Computed values

crystal & space group & method & result & experiment \\
\hline
ZrCoIrIn & F-43m, no. 216 & r²SCAN & second-order elastic constant C$_{11}$ 241 GPa; second-order elastic constant C$_{12}$ 141 GPa; second-order elastic constant C$_{44}$ 97.0 GPa & - \\
KLiCdO$_2$ & C2/m, no. 12 & r2SCAN shifted to the HSE06 gap & long-wavelength index of refraction 1.85; high-frequency dielectric constant 3.44; real part of the complex refractive index at 589 nm 1.93; birefringence in the long-wavelength limit 0.113; birefringence at a wavelength of 589 nm 0.149; Abbe value 12 & - \\
C$_{12}$OBr$_{10}$ & P-1, no. 2 & r2SCAN+rVV10 & volume per atom 20.1 A^3/atom & volume = 20.41 Å³/atom (100 K, diffraction) \\
Y$_6$GaTe$_3$Se$_2$ & C2/m, no. 12 & r2SCAN+rVV10 & intraband plasma frequency 3.67 eV; rms band velocity at the Fermi level 5.96 ×10⁵ m/s; product of resistivity and mean free path 22.5 ×10⁻¹⁶ Ω m²; minimum plasma frequency 2.89 eV; ω$_p$,max 4.02 eV; ρλ along the most favorable axis 18.4 ×10⁻¹⁶ Ω m² & - \\
CaScF$_5$ & C2/c, no. 15 & r²SCAN & hole eff. mass (5° from bc-plane normal) 5.0 m_e; b-axis hole effective mass 7.0 m_e; hole band mass in a direction inclined at 5° to [001] 22 m_e & - \\
Mo$_2$Te$_3$Se & P-6m2, no. 187 & r2SCAN+rVV10 & zz component of the Se electric-field-gradient tensor in its principal axis system -11.4 ×10²¹ V/m²; Se quadrupolar asymmetry parameter η$_Q$ 0.00 & - \\
BaIrOsO$_6$ & Imma, no. 74 & HSE & calculated band-gap energy 0.28 eV & - \\
MgZrIn2 & I4/mmm & r²SCAN & average Bader charge of Mg 1.30 e; average Bader charge of Zr 0.87 e; average Bader charge of In -1.08 e & - \\
Sr2ScRhO5 & Cmc21 & r²SCAN & E$_f$ -2.65 eV per atom & - \\
Ho$_2$Ni$_2$Sn & P4/mbm, no. 127 & r²SCAN & interband part of Im ε(ω) at a photon energy of 0.5 eV 52; interband part of Im ε(ω) at a photon energy of 0.75 eV 59; interband part of Im ε(ω) at a photon energy of 1 eV 29; interband part of Im ε(ω) at a photon energy of 1.25 eV 26; interband part of Im ε(ω) at a photon energy of 1.5 eV 27; interband part of Im ε(ω) at a photon energy of 2 eV 19 & - \\
SrMgN & Cmcm & r2SCAN+rVV10 & visible light transmittance of a 10 nm film 80 %; spectral extent of optical hyperbolicity 0.85 eV; average interband ε₂ between 800 and 2500 nm 4.6 & - \\
Y$_6$InP$_2$Se$_3$ & C2/m, no. 12 & r²SCAN & shortest Y–P distance 2.78 Å; shortest Y–Se distance 2.86 Å; shortest Y–In distance 2.96 Å & - \\
Ca$_2$Pd$_4$AgSb$_3$ & P-4m2, no. 115 & r²SCAN & volume per atom 21.8 A^3/atom & - \\
Nb$_4$WMo$_5$ & P4/mmm, no. 123 & r²SCAN & average Bader charge of Nb 0.59 e; average Bader charge of W -0.13 e; average Bader charge of Mo -0.45 e & - \\
Tl$_2$YNpO$_8$ & Cmmm, no. 65 & r²SCAN & mean Tl Bader volume 16.3 Å3; mean Y Bader volume 13.0 Å3; mean Np Bader volume 13.4 Å3; mean O Bader volume 15.0 Å3 & - \\
Ba$_2$Zn$_2$GeSi & P-6m2, no. 187 & r²SCAN & interband part of Im ε(ω) at a photon energy of 0.5 eV 12; interband part of Im ε(ω) at a photon energy of 0.75 eV 9.4; interband part of Im ε(ω) at a photon energy of 1 eV 6.1; interband part of Im ε(ω) at a photon energy of 1.25 eV 16; interband part of Im ε(ω) at a photon energy of 1.5 eV 20; interband part of Im ε(ω) at a photon energy of 2 eV 12 & - \\
PtSnSe & P2$_1$3, no. 198 & r²SCAN & splitting of the top two valence bands 0.27 eV & - \\
SbCl$_3$ & Pnma, no. 62 & HSE & calculated minimum direct energy gap 4.56 eV; calculated fundamental gap including spin–orbit effects 4.44 eV; calculated smallest same-k valence-to-conduction gap with SOC 4.49 eV & - \\
InAs3O9 & Cc & r²SCAN & incompressibility 42 GPa & - \\
RbHfTiN3 & Cmcm & r²SCAN & effective mass of electrons along the crystallographic a axis 0.24 m_e; effective electron mass in the c direction 0.24 m_e; electron effective mass along [010] 16 m_e & - \\
CuAg$_4$ & P4/nmm, no. 129 & r²SCAN & CIELAB lightness L* 95; CIELAB a* -1; b* value 11; CIELAB chroma 11 & - \\
TlSe-type InGaSe$_2$ & - & r2SCAN+rVV10 & intraband plasma frequency 0.44 eV; rms band velocity at the Fermi level 2.47 ×10⁵ m/s; product of resistivity and mean free path 677 ×10⁻¹⁶ Ω m²; minimum plasma frequency 0.41 eV; ω$_p$,max 0.46 eV; ρλ along the most favorable axis 600 ×10⁻¹⁶ Ω m² & - \\
Au$_3$Ge & I4/mmm, no. 139 & r²SCAN & electronic density of states N(E$_F$) with SO coupling 0.25 per eV per atom & - \\
Mg$_4$PdAu$_5$ & P4/mmm, no. 123 & r²SCAN & CIELAB lightness L* 90; CIELAB a* 1; b* value 2; CIELAB chroma 2 & - \\